DFT results

VMoN<sub>2</sub> (space group P3m1) | GGA-PBE | theoretical density: 7.715 g/cm3 | mean NN distance: 2.108 Å | unit-cell parameter a: 2.811 Å | c lattice constant: 11.01 Å | mean distance between the vanadium site and the 6 closest atoms: 2.090 Å
HfTiB<sub>2</sub> (space group R-3m) | GGA-PBE | theoretical density: 7.996 g/cm3 | mean NN distance: 2.313 Å | unit-cell parameter a: 3.330 Å | c lattice constant: 16.09 Å | mean distance between the boron site and the 6 closest atoms: 2.346 Å
LuAgNb<sub>4</sub>O<sub>12</sub> (space group P-1) | GGA-PBEsol | theoretical density: 4.525 g/cm3 | mean NN distance: 1.873 Å | unit-cell parameter a: 5.911 Å | lattice parameter b: 7.400 Å | c lattice constant: 7.603 Å | mean distance between the niobium site and the 5 closest atoms: 1.948 Å
cubic perovskite NaSbO<sub>3</sub> | r²SCAN | theoretical density: 5.390 g/cm3 | mean NN distance: 2.112 Å | unit-cell parameter a: 3.901 Å | min. NN distance for Na: 2.759 Å [measured: NaSbO3 (brizziite, R-3): density = 4.82 g/cm³ (specific gravity)]
Na2PbO2 (space group C2/c) | GGA-PBE | theoretical density: 4.643 g/cm3 | mean NN distance: 2.224 Å | unit-cell parameter a: 7.603 Å | lattice parameter b: 10.59 Å | c lattice constant: 6.161 Å | β (conventional cell): 124.7 °
TiO2-II (space group Pbcn) | r²SCAN | theoretical density: 4.307 g/cm3 | mean NN distance: 1.881 Å | unit-cell parameter a: 4.549 Å | lattice parameter b: 5.516 Å | c lattice constant: 4.909 Å | mean distance between the titanium site and the 6 closest atoms: 1.973 Å [measured: density = 4.37 g/cm³ (srilankite), a = 4.531, b = 5.501, c = 4.906 Å (powder, on the paper's own axes)]
Rb<sub>2</sub>Zn<sub>3</sub>N<sub>2</sub>Te (space group P6/mmm) | LDA | theoretical density: 4.227 g/cm3 | mean NN distance: 2.337 Å | unit-cell parameter a: 6.199 Å | c lattice constant: 6.169 Å | mean distance between the rubidium site and the 14 closest atoms: 3.503 Å
AsTaO<sub>2</sub>Se<sub>2</sub> (space group Cmmm) | GGA-PBEsol | theoretical density: 7.192 g/cm3 | mean NN distance: 2.247 Å | unit-cell parameter a: 6.989 Å | lattice parameter b: 9.071 Å | c lattice constant: 3.247 Å | mean distance between the arsenic site and the 2 closest atoms: 2.259 Å
KScHf<sub>2</sub>O<sub>6</sub> (space group Amm2) | r²SCAN | theoretical density: 6.546 g/cm3 | mean NN distance: 2.085 Å | unit-cell parameter a: 8.136 Å | lattice parameter b: 5.659 Å | c lattice constant: 5.918 Å | mean distance between the scandium site and the 11 closest atoms: 2.695 Å
CdHgSe<sub>2</sub> (space group P-4m2) | GGA-PBEsol | theoretical density: 6.827 g/cm3 | mean NN distance: 2.645 Å | unit-cell parameter a: 4.333 Å | c lattice constant: 6.103 Å | min. NN distance for Hg: 2.660 Å
4Hb-TaS<sub>2</sub> (space group P6<sub>3</sub>/mmc) | PBE+D3(BJ) | theoretical density: 7.379 g/cm3 | mean NN distance: 2.465 Å | unit-cell parameter a: 3.316 Å | c lattice constant: 23.16 Å | mean distance between the sulfur site and the 3 closest atoms: 2.465 Å [measured: a = 3.332, c = 23.62 Å (4Hb); TaS2 (phase not stated): density = 6.86 g/cm³]
ZrTiAs<sub>2</sub> (space group P3m1), P3m1 ordering, 23% unlike pairs | GGA-PBEsol | theoretical density: 6.534 g/cm3 | mean NN distance: 2.595 Å | unit-cell parameter a: 3.698 Å | c lattice constant: 24.80 Å